SCAN gives B11 TiAg [P4/nmm, #129] (ε_[110] = +1.6%, uniaxial) a mean atomic volume of 17.0 Å3/atom. In experiments on unstrained TiAg (P4/mmm), the volume is 17.17 Å³/atom (diffraction).
OFR2 gives ScTa$_{2}$Ru$_{3}$ [P4/mmm, #123] a mean atomic volume of 15.7 Å3/atom.
HSE12s gives ordered Si$_{2.5}$Ge$_{1.5}$C [R3m, #160] (at a pressure of 8 GPa) a mean atomic volume of 15.4 Å3/atom.
r²SCAN+D3(BJ)+SOC predicts that ZrSn2 [I4/mcm] has a mean atomic volume of 26.3 Å3/atom.
LDA gives Hf$_{3}$C$_{2}$O [P$\bar{3}$m1, #164] a mean atomic volume of 11.8 Å3/atom.
PET-OMAD-S (machine-learned potential) gives NaSr$_{2}$LaTe$_{4}$ [P2/m, #10] a mean atomic volume of 34.6 Å3/atom.
HSE06 predicts that Sc4HfTiIr6 [C2/m] (+0.5% biaxial strain in the (100) plane) has a mean atomic volume of 16.5 Å3/atom.
HSE06 predicts that Sr$_{2}$HgGe [I4/mmm, #139] has a mean atomic volume of 30.1 Å3/atom.